Computed values

Within DFT-r2SCAN, BeSiAs₂ (Pna2₁) is found to have a harmonic mean of the directional hole effective masses of 0.293 m0. Within mBEEF, HfPtPd₂ (P4/mmm) is found to have a formation enthalpy of -1.06 eV per atom. Within r2SCAN+SOC, TiPSe (Immm) (on the lattice of ZrPSe) is found to have a computed band gap of 0.00 eV. In experiments on CdZn3O4 (alloy, P63mc), the band gap is 2.46 eV (film, near-band-edge luminescence). Within DFT-HSE06, CdZn₃O₄ (P-4m2) is found to have a computed band gap of 1.81 eV.